hulsite (Fe3O2(BO3)): theory against experiment

Volume. Calculations give 10.02 Å³/atom with r2SCAN+U and 9.83 Å³/atom with r2SCAN. In the lab it is 9.95 Å³/atom (diffraction).